DFT results

PET-OMat-S (machine-learned potential) predicts that B1 TiC has a bulk modulus of 241 GPa. Measurements on TiC (Fm-3m) find a bulk modulus of 240.1 GPa. LDA (VWN) predicts that In1 Te4 V1 [P2₁/m] (spins ferromagnetic) has a net magnetic moment of 0.22 μB/atom. PBEsol gives cubic diamond (C) a calculated band gap of 4.06 eV. In the lab, C (Fd-3m) shows a band gap of 5.4 eV (diamond, 298 K). PET-MAD-S 1.6 (machine-learned potential) predicts that O5 Ti1 W1 [I4mm] has a volume of 17.2 Å³/atom. r2SCAN gives C3 Hf2 V1 [C2/m] a density of 10.93 g/cm³ and a mean distance to the nearest neighbour of 2.222 Å. PET-OMAD-S (machine-learned potential) gives In1 Li1 Se4 Zn2 [I4̄2m] a shear modulus (Hill average) of 20.17 GPa, a Young's modulus (Hill average) of 52.87 GPa, an elastic constant C11 of 61.68 GPa, an elastic constant C12 of 37.45 GPa, an elastic constant C13 of 38.27 GPa and an elastic constant C33 of 67.38 GPa. rigid-ion Morse (force field) predicts that Ba1 O6 Sr1 Ti2 [Amm2] (+2.4% biaxial strain in the (001) plane, other dimensions held) (remark: doubtful) has an energy relative to the unstrained cell of 16.80 meV/atom and a mean in-plane stress, positive in tension of 8.505 GPa. PBE gives I1 Mn2 P1 [Cm] (-1% uniaxial strain along [100]) a lattice constant a of 6.618 Å, a lattice constant b of 3.839 Å, a lattice constant c of 6.739 Å, a density of 5.477 g/cm³, a mean distance to the nearest neighbour of 2.529 Å and a shortest distance from I to its first shell of neighbours of 2.899 Å. LDA predicts that SnSi9C2 [Cm] (-3% uniaxial strain along [010]) (remark: doubtful) has an energy relative to the unstrained cell of 7.590 meV/atom. MACE-MPA-0 (machine-learned potential) gives Ir3 Ni1 Si8 [Pmmm] a volume of 15.1 Å³/atom. PET-OMAD-S (machine-learned potential) gives K2 O4 W1 [C2/m] (+0.8% biaxial strain in the (001) plane) a volume of 18.4 Å³/atom. Experiment gives unstrained K2 O4 W1 (C2/m) a volume of 18.36 Å³/atom (diffraction). PBEsol gives Ba2 O6 Pb1 W1 [I4/m] a volume of 15.8 Å³/atom.